DFT results

AuCu3-type ThIn$_3$ by r2SCAN -> volume per atom 26.4 Å³ per atom; vs measured: volume = 30.51 Å³/atom (diffraction)
Mg$_2$TiIr$_2$ (space group P-3m1, no. 164) by r2SCAN -> volume per atom 17.6 Å³ per atom
Ti$_2$ReCo$_2$Be (space group P4/mmm, no. 123) by r2SCAN -> volume per atom 12.6 Å³ per atom
NbN (space group I4$_1$md, no. 109) by r2SCAN -> volume per atom 10.9 Å³ per atom; vs measured: NbN (Fm-3m): volume = 10.57 Å³/atom (diffraction)
Cd3Te2Se (space group Cc) by r2SCAN+rVV10 -> volume per atom 32.4 Å³ per atom
CuMg$_2$AlS$_4$ (space group Pmn2$_1$, no. 31) by r2SCAN -> volume per atom 20.5 Å³ per atom
Sc$_5$Ti$_6$B$_{10}$C$_6$ (space group P3m1, no. 156) by r2SCAN+rVV10 -> volume per atom 10.0 Å³ per atom
Hf$_4$Ta$_2$AlC$_5$ (space group P6$_3$/mmc, no. 194) by r2SCAN -> volume per atom 13.2 Å³ per atom
LuBO3 (space group P31) by r2SCAN -> volume per atom 10.3 Å³ per atom; vs measured: LuBO3 (R-3c): volume = 11.31 Å³/atom (diffraction)
V6C5 (space group P3112) by r2SCAN -> volume per atom 9.7 Å³ per atom; vs measured: volume = 9.79 Å³/atom (diffraction)
CsY$_3$ThCoNi$_2$C$_9$ (space group Pmn2$_1$, no. 31) by r2SCAN -> volume per atom 15.1 Å³ per atom
Nb2BS (space group P63/mmc) by r2SCAN -> volume per atom 14.2 Å³ per atom
Ta$_6$CoB$_2$ (space group P-62m, no. 189) by r2SCAN -> volume per atom 14.4 Å³ per atom
CuBS2 (space group I-42d) by r2SCAN -> volume per atom 14.1 Å³ per atom
Sr$_4$Cd$_4$SbAs$_3$F$_4$ (space group P4mm, no. 99) by r2SCAN+rVV10 -> volume per atom 21.4 Å³ per atom